{"compound": "HfZrCN", "space_group": "R3m, no. 160", "method": "PBE", "density of states within about 0.2 eV of the Fermi energy [states/eV per atom]": 0.250}
{"compound": "RbFeBr4", "space_group": "P4/mmm", "method": "r²SCAN+rVV10", "largest single-site spin moment (m_max) [Bohr magnetons]": 3.786}
{"compound": "ordered Mg0.8Zn0.2O", "space_group": "I4/mmm, no. 139", "method": "PW91", "direction-averaged hole mass mh (harmonic mean) [m_0]": 0.843}
{"compound": "Zr3WMo2N6", "space_group": "P3m1, no. 156", "method": "PBE", "E_form [eV atom⁻¹]": -0.78}
{"compound": "BiSb3S6", "space_group": "R3m, no. 160", "method": "LAK", "direction-averaged hole mass mh (harmonic mean) [m_0]": 0.279}
{"compound": "CdZnS2", "space_group": "P63mc", "system": "+1% biaxial strain in the (10-10) plane", "method": "Stillinger-Weber (force field)", "E(ε) − E(0) [meV per atom]": 1.976, "mean biaxial stress (tension positive) [GPa]": 1.404}
{"compound": "rhombohedral BaTiO3", "system": "-1.5% uniaxial strain parallel to [0001]", "method": "PBEsol", "mean transverse strain ε_trans [%]": 0.193}
{"compound": "brucite-type CdH2O2", "experiment": "CdH2O2 (Cm): volume = 9.85 Å³/atom (diffraction)", "method": "rev-vdW-DF2", "mean atomic volume [Å³ per atom]": 10.0}